Calculated properties

Calculations on CdSnAs2 [Ama2] (+1.5% biaxial strain in the (001) plane) with DFT-r2SCAN yield a cell volume per atom of 28.9 Å³ per atom.

Calculations on HfAl2BaO6 [R32] with DFT-r2SCAN yield a cell volume per atom of 10.8 Å³ per atom.

With DFT-r2SCAN, we obtain for Zn3HgS2Se2 [R3m] a cell volume per atom of 22.6 Å³ per atom.

With DFT-PBEsol, we obtain for AlNi6 [R-3] a cell volume per atom of 10.8 Å³ per atom.

With SevenNet-l3i5 (machine-learned potential), we obtain for Ni5Pd3 [Cmmm] a cell volume per atom of 12.8 Å³ per atom.

Calculations on WTi2Zr [P4/mmm] with DFT-r2SCAN yield a cell volume per atom of 18.1 Å³ per atom.

Calculations on Cr2Sr3C8 [R-3m] with DFT-PBEsol yield a cell volume per atom of 14.2 Å³ per atom.

Calculations on R-Nb2O5 [C2/m] with vdW-DF3-opt1 yield a cell volume per atom of 14.0 Å³ per atom. Measurements on Nb2O5 (C2/m) find a volume of 14.64 Å³/atom (diffraction).

With DFT-HSE06, we obtain for low cristobalite (silicon dioxide) a cell volume per atom of 15.2 Å³ per atom. Experiment gives it a volume of 14.27 Å³/atom (diffraction).

With DFT (LDA), we obtain for 6R-tantalum diselenide (under 4.5 GPa) a cell volume per atom of 19.0 Å³ per atom. When TaSe2 (P63/mmc) at ambient pressure is measured, the volume is 21.75 Å³/atom (diffraction).

With DFT-r2SCAN, we obtain for UBa2P2O10 [C2/m] a cell volume per atom of 15.7 Å³ per atom. In experiments on UBa2P2O10 (C2/m), the volume is 15.35 Å³/atom (293 K, diffraction).

With PET-OMat-S (machine-learned potential), we obtain for TiNb2Cu [P4mm] a cell volume per atom of 16.5 Å³ per atom.